Simulation summary

hexagonal ordered Hf₀.₅Zr₀.₅ (space group #187), ε_biax = +3% in the (0001) plane, all other strains zero / GGA-PBE / calculated E_gap 0.00 eV
cubic Pd₄C (space group #221) / GGA-PBE / D_calc 10.36 g/cm³ / nearest-neighbor distance averaged over all atoms 2.233 Å / unit cell dimension a 4.124 Å / average Pd-site bond length (first coordination sphere) 2.631 Å
tetragonal GeZrSi₂O₈ (space group #119) / DFT-LDA (remark: doubtful: it includes the strain energy of another functional's geometry) / enthalpy of formation -2.83 eV/atom
orthorhombic ZrPtSi (space group #62) / GGA-PBE / volume per atom 16.5 Å³ per atom; vs experiment: volume 16.17 Å³/atom (295 K, diffraction)
rhombohedral BiAlO3 (space group R3c), -3% biaxial strain in the (0001) plane / r²SCAN / hole effective mass (harmonic mean over directions) 1.862 mₑ
orthorhombic Ti₃Hf₂C₂N₃ (space group #44), -1% (001) biaxial strain / r²SCAN / volume per atom 10.6 Å³ per atom
rhombohedral Co₃NiGeSi₃ (space group #146) / SevenNet-l3i5 (machine-learned potential) / VRH shear modulus G 62.51 GPa / isotropic Young's modulus in the Voigt–Reuss–Hill (VRH) scheme 170.2 GPa / elastic stiffness coefficient c11 295.3 GPa / elastic stiffness coefficient c12 162.8 GPa / elastic stiffness coefficient c13 156.7 GPa / elastic stiffness coefficient c33 296.3 GPa
alpha-TiNBr, ε_biax = +1.5% in the (001) plane, all other strains zero / DFT-LDA (remark: without LO-TO splitting) / highest-frequency Γ mode without LO–TO splitting 634 1/cm
NbMoS4 (space group P-6m2) / rev-vdW-DF2 / enthalpy of formation -1.11 eV/atom
pyrochlore Er₂Mn₂O₇ / PBE+U / unit cell dimension a 9.967 Å; vs experiment: a = 9.869 Å (powder)
tetragonal Li₂HCl (space group #127) / GGA-PBEsol / calculated E_gap 2.60 eV
tetragonal Na₂ScBiSb (space group #129), under 2 GPa pressure / DFT-LDA / electronic density of states near the Fermi level (within about 0.2 eV) 0.861 states/eV per atom
hexagonal TiMoTe₄ (space group #187) / GGA-PBE / electronic density of states near the Fermi level (within about 0.2 eV) 0.338 states/eV per atom
tetragonal AgSbSe₂ (space group #123), +0.75% uniaxial deformation along [110] / PET-OMat-S (machine-learned potential) / volume per atom 24.2 Å³ per atom
cubic Y₃AlP₄ (space group #221) / PET-MAD-S 1.6 (machine-learned potential) / isotropic aggregate VP 6.095 km s⁻¹ / aggregate shear-wave velocity VS 3.549 km s⁻¹ / Debye temperature from elastic constants 418.8 K
Li2HfO3 (space group C2/m) / MACE-MPA-0 (machine-learned potential) / volume per atom 10.3 Å³ per atom
TiMoRu3Ni3 (space group P4mm) / MACE-MPA-0 (machine-learned potential) (remark: without LO-TO splitting) / highest-frequency Γ mode without LO–TO splitting 201 1/cm
orthorhombic HfSnGe₂O₈ (space group #35) / SevenNet-l3i5 (machine-learned potential) / K0 195 GPa
orthorhombic Cd₃SSe₂ (space group #71) / r²SCAN / volume per atom 22.2 Å³ per atom
monoclinic ZrGe₂SiO₈ (space group #5), ordering with C2 symmetry, 50% of pairs unlike / GGA-PBEsol / D_calc 3.199 g/cm³ / nearest-neighbor distance averaged over all atoms 1.715 Å / unit cell dimension a 16.50 Å / b 7.398 Å / c 7.418 Å / cell angle beta (conventional cell) 115.8 degrees
trigonal NbWSe₃Te (space group #156), +3% (0001) biaxial strain / DFT-LDA / electronic density of states near the Fermi level (within about 0.2 eV) 0.557 states/eV per atom
orthorhombic ordered InP₀.₄As₀.₆ (space group #44) / r²SCAN / D_calc 5.218 g/cm³ / nearest-neighbor distance averaged over all atoms 2.588 Å / unit cell dimension a 4.265 Å / b 21.32 Å / c 6.027 Å / average nearest-neighbor distance at the 4-coordinate In site 2.611 Å
rhombohedral Co₃AlSnS₂ (space group #166) / GGA-PBEsol / calculated E_gap 0.00 eV
cubic CoAuCuIn (space group #216), -2.4% (110) biaxial strain / GGA-PBE / electronic density of states near the Fermi level (within about 0.2 eV) 0.627 states/eV per atom / average vF 4.699 10⁵ m/s / spin polarisation in the vicinity of the Fermi level -21.33 % / largest atomic spin magnetic moment 0.472 Bohr magnetons
monoclinic AgSbCl₄ (space group #12), +3% (100) biaxial strain / PBE+D3(BJ) / distance from Cl to its farthest first-shell neighbor 2.985 Å / (100) out-of-plane strain -3.132 %
SnPtSe₄, 2D form / GGA-PBE / CBM depth below vacuum 4.64 eV
orthorhombic CdSnZn₂O₄ (space group #44), under 5 GPa pressure / PBEsol+D3 / volume per atom 13.0 Å³ per atom
In4AlP4As (space group Imm2) / GGA-PBEsol / hole effective mass (harmonic mean over directions) 0.140 mₑ
orthorhombic ordered ZrTa₀.₅Nb₀.₅N₂ (space group #25) / optB88-vdW / volume per atom 11.5 Å³ per atom
tetragonal Sr₂HfRuO₆ (space group #87) / GGA-PBEsol / electronic density of states near the Fermi level (within about 0.2 eV) 0.268 states/eV per atom / spin polarisation in the vicinity of the Fermi level -92.96 % / largest atomic spin magnetic moment 1.383 Bohr magnetons
TaNb3N4 (space group P-6m2) / GGA-PBE / electronic density of states near the Fermi level (within about 0.2 eV) 0.191 states/eV per atom
BiSbSTe2 (space group R3m), +1% biaxial strain in the (0001) plane / DFT-LDA / strain energy 1.444 meV per atom / half-trace of the in-plane stress tensor (compression negative) 0.792 GPa